## ZnCd<sub>3</sub>O<sub>4</sub> (space group P-43m, no. 215), neutral vacant cadmium site (Va<sub>Cd</sub>), 32-atom simulation cell
DFT (PBE) results
mean radial shift ⟨Δr⟩ of the defect's first neighbours (negative if inward): 0.195 angstrom
maximum host-atom displacement Δr<sub>max</sub>: 0.204 angstrom

## CoPtCu (space group P3m1), (11-20) surface, 4.0 Å film
DFT (PBEsol) results
DOS within ~0.2 eV of E<sub>F</sub>: 1.311 states/eV per atom
spin polarisation near the Fermi level: -62.87 %
largest atomic spin magnetic moment: 1.966 Bohr magnetons

## NbS<sub>2</sub>Cl<sub>2</sub> (space group C2/m, no. 12), sheet, N = 2 layers
DFT (PBE) results
electron affinity: 4.02 eV

## CdZn<sub>2</sub>TeSe<sub>2</sub> (space group P3m1, no. 156)
PET-OMat-S+D3(BJ) (machine-learned potential) results
formation energy from the elements: -0.51 eV per atom

## SnSiC<sub>2</sub> (space group P3m1, no. 156), antimony at the silicon position (Sb<sub>Si</sub>) (site 1 of 2), substituted fraction x = 1/8
PBE+D3(BJ) results
remark: doubtful: it includes the strain energy of another functional's geometry
energy of substitution: 2.84 eV

## In2Ga3N2As3 (space group Imm2), (100) surface, 3.9 Å film
rSCAN results
remark: doubtful: it includes the strain energy of another functional's geometry
E<sub>surf</sub>: 0.52 J m-2

## anatase TiO2 (space group I41/amd), (110) surface, 4.0 Å film
rigid-ion Morse (force field) results
E<sub>surf</sub>: 2.23 J m-2
lab value: TiO2 (anatase, I41/amd): mean surface energy = 0.74 J/m² (anhydrous surface)

## InSb(110) surface, 9.2 Å thick film
DFT (PBE) results
remark: doubtful: it includes the strain energy of another functional's geometry
E<sub>surf</sub>: 0.34 J m-2

## wurtzite HgTe(10-10) surface (space group P6<sub>3</sub>mc, no. 186), 8.0 Å thick film
DFT (PBEsol) results
E<sub>surf</sub>: 0.15 J m-2

## NbN, (10-10) film, ~10 Å thick, outermost Nb replaced by Hf
DFT (r2SCAN) results
computed band gap: 0.00 eV

## ScGaAl2O6 (space group R3), In substituting for Ga, 1 in 4
DFT (PBEsol) results
computed largest gap near E<sub>F</sub>: 4.237 eV
computed occupied-unoccupied gap: 4.237 eV

## cubic CaF<sub>2</sub>, neutral fluorine self-interstitial (F<sub>i</sub>), 24-atom simulation cell
DFT (PBEsol) results
maximum host-atom displacement Δr<sub>max</sub>: 0.083 angstrom

## ZrSnSe<sub>4</sub>, neutral selenium antisite on the tin site (Se<sub>Sn</sub>) in a sheet, relative to the pure elements, supercell of 36 atoms
DFT (r2SCAN) results
remark: doubtful
formation energy: 1.79 eV

## WMoN<sub>2</sub> (space group P3m1, no. 156)
DFT (PBE) results
DOS within ~0.4 eV of E<sub>F</sub>: 0.401 states/eV per atom

## L12 Ni<sub>3</sub>Fe(111) surface (space group Pm-3m, no. 221), 6.0 Å thick film
DFT (LDA) results
remark: doubtful: it includes the strain energy of another functional's geometry
E<sub>surf</sub>: 2.99 J m-2

## BiSbOS<sub>2</sub>, sheet
DFT (r2SCAN) results
remark: doubtful
electron affinity: 2.95 eV

## Th<sub>2</sub>AsPTe<sub>2</sub> (space group P-4m2, no. 115)
SevenNet-l3i5 (machine-learned potential) results
modulus of rigidity (Hill average): 23.32 GPa
Young's modulus (Voigt–Reuss–Hill average): 63.12 GPa
ThAsTe–ThPTe mixing energy (P4/nmm endmembers as reference): -1.916 meV/atom
ν<sub>H</sub>: 0.354
longitudinal wave velocity of the polycrystalline aggregate: 3.490 km s⁻¹
polycrystalline transverse sound velocity: 1.661 km s⁻¹

## HfNbN<sub>2</sub> (space group P3m1, no. 156), neutral vacant hafnium site (Va<sub>Hf</sub>), 36-atom simulation cell
DFT (PBE) results
mean radial shift ⟨Δr⟩ of the defect's first neighbours (negative if inward): 0.074 angstrom
maximum host-atom displacement Δr<sub>max</sub>: 0.083 angstrom

## ScInAl4N6 (space group Cm)
DFT (LDA) results
formation energy from the elements: -1.47 eV per atom

## LiC (space group Immm), P substituting for C, 1 in 16
DFT (PBE) results
computed largest gap near E<sub>F</sub>: 2.350 eV
computed occupied-unoccupied gap: 0.000 eV

## rutile SnO2 (space group P42/mnm)
DFT (PBEsol) results
atomic volume: 12.1 Å³ per atom
lab value: volume = 11.92 Å³/atom (diffraction)

## RuTeSe (space group Pmn2<sub>1</sub>, no. 31), arsenic at the selenium position (As<sub>Se</sub>), substituted fraction x = 1/8
DFT (PBEsol) results
computed largest gap near E<sub>F</sub>: 0.226 eV
computed occupied-unoccupied gap: 0.000 eV

## delafossite CuInO2 (space group R-3m), (11-20) surface, 8.3 Å film
DFT (PBEsol) results
ionization potential (IP): 4.62 eV

## SnSi<sub>3</sub>Ge<sub>4</sub> (space group Pmm2, no. 25), neutral tin antisite on the germanium site (Sn<sub>Ge</sub>) (next to 4 Si), relative to the pure elements, supercell of 32 atoms
DFT (PBEsol) results
formation energy: 0.27 eV

## monoclinic InSe
PBE+D3(BJ) results
a: 11.85 angstrom
cell length b: 4.127 angstrom
lattice constant c: 4.504 angstrom
density: 6.252 g cm⁻³
⟨d<sub>NN</sub>⟩: 2.683 angstrom
β (conventional cell): 110.8 degrees
lab value: InSe (phase not stated): density = 5.55 g/cm³

## cubic BAs(110) surface, 8.5 Å thick film
r2SCAN+D3(BJ) results
ionization potential (IP): 5.42 eV

## chalcopyrite ZnSiP<sub>2</sub>(110) surface, 9.5 Å thick film
DFT (PBEsol) results
electron affinity: 4.69 eV

## TaNbRu3Co3 (space group P4mm)
revTPSS results
DOS within ~0.4 eV of E<sub>F</sub>: 1.095 states/eV per atom

## HfZrO<sub>3</sub>Te, neutral vacant oxygen site (Va<sub>O</sub>) (site 3 of 3) in a sheet, 24-atom simulation cell
DFT (PBEsol) results
computed largest gap near E<sub>F</sub>: 0.594 eV
computed occupied-unoccupied gap: 0.370 eV

## LiGaSe<sub>2</sub> (space group R3m, no. 160), neutral vacant selenium site (Va<sub>Se</sub>) (next to 1 Ga and 3 Li), relative to the pure elements, supercell of 28 atoms
PET-OMat-S (machine-learned potential) results
formation energy: 1.15 eV

## SrPbTi<sub>2</sub>O<sub>6</sub> (space group I-42m, no. 121)
DFT (LDA) results
computed band gap: 1.79 eV
lab value: Pb0.5Sr0.5TiO3 (alloy): optical gap = 3.55 eV (film)

## half-Heusler ScPdSb (space group F-43m), (110) surface, 8.9 Å film
DFT (PBEsol) results
remark: doubtful: the gap is so narrow that the bands may be crossed or inverted
computed minimum direct band gap: 0.092 eV